Computed values

According to r2SCAN meta-GGA, orthorhombic Fe2BaS3 (Pmc21, no. 26) has a maximum atomic magnetic moment μ_max of 3.10 μ_B, a magnetisation μ0M of 0.00 T and an energy of the lowest non-ferromagnetic order relative to the ferromagnetic state of -194 meV per magnetic atom. Measurements on Fe2BaS3 (orthorhombic ladder structure, Cmcm) find an ordered moment of 1.2 μB (for Fe, 4 K, neutron powder diffraction).
At the r2SCAN meta-GGA level, Fe2VGe (Fm-3m) shows a maximum atomic magnetic moment μ_max of 1.81 μ_B, a magnetisation μ0M of 0.00 T and a spin polarization ratio at the Fermi energy (absolute value) of 0.00 %.
According to r2SCAN meta-GGA, tetragonal TiCoN2 (I-42d, no. 122) has a maximum atomic magnetic moment μ_max of 2.02 μ_B, a magnetisation μ0M of 0.00 T and an energy of the lowest non-ferromagnetic order relative to the ferromagnetic state of -210 meV per magnetic atom.
According to r²SCAN+rVV10, rhombohedral Al3ZnMnSb3Te2 (R3m, no. 160) has a maximum atomic magnetic moment μ_max of 4.30 μ_B, a magnetisation μ0M of 0.00 T and an energy of the lowest non-ferromagnetic order relative to the ferromagnetic state of -60 meV per magnetic atom.